Calculated properties

## Be1 Ca1 Se2 (I4̄2d)
r²SCAN results
atomic volume: 22.2 Å3/atom

## Al1 C2 Ti3 (P6₃/mmc), biaxial ε∥ = -3%, (112̄0) plane
r²SCAN results
atomic volume: 12.1 Å3/atom

## Bi2Ge2Se7 (C2/m)
r²SCAN results
atomic volume: 30.5 Å3/atom

## Br4 C4 S3 (P1̄), under 1 GPa
HSE06+D3 results
atomic volume: 22.4 Å3/atom

## Ba2 Bi2 O7 (Imma)
r²SCAN results
atomic volume: 16.5 Å3/atom

## Mg1 O3 V1 (R3̄), ferromagnetic (101̄0) planes stacked antiferromagnetically
PBEsol results
remark: doubtful: the cells may be in different spin or electronic states, so their differences needn't come from the stated change
atomic volume: 9.8 Å3/atom
observed: Mg1 O3 V1 (Cmmm): volume = 13.88 Å³/atom (diffraction)

## wurtzite HgTe (P6₃mc)
optPBE-vdW results
atomic volume: 37.5 Å3/atom
observed: HgTe (F-43m): volume = 33.50 Å³/atom (diffraction)

## As8 Ge1 Mg4 Sn3 (P1)
PBEsol results
atomic volume: 26.8 Å3/atom

## Se4 Sn1 Zn2 (I4̄)
MACE-MPA-0 (machine-learned potential) results
atomic volume: 26.8 Å3/atom

## Sn2 Te3 (R3̄m), biaxial ε∥ = +1.2%, (0001) plane
rev-vdW-DF2 results
atomic volume: 32.0 Å3/atom

## Ir2 Nb3 Zr3 (Pmm2)
r²SCAN results
atomic volume: 18.3 Å3/atom

## Ag1 Pd4 (R3̄m)
PET-OMAD-S (machine-learned potential) results
atomic volume: 14.9 Å3/atom

## C₄H₅N₃O₂ (P1), under 2 GPa
r2SCAN+D3(BJ) results
atomic volume: 8.4 Å3/atom
observed: C4H5N3O2 (P1) at ambient pressure: volume = 9.69 Å³/atom (105 K, diffraction)

## Cd2 Mg1 Pd5 (I4/mmm)
HSE06 results
atomic volume: 16.2 Å3/atom

## Co1 Ru2 Si1 (F4̄3m)
MACE-MPA-0 (machine-learned potential) results
atomic volume: 12.8 Å3/atom

## Nb8 Pd1 (Fmmm)
MACE-MPA-0 (machine-learned potential) results
atomic volume: 17.9 Å3/atom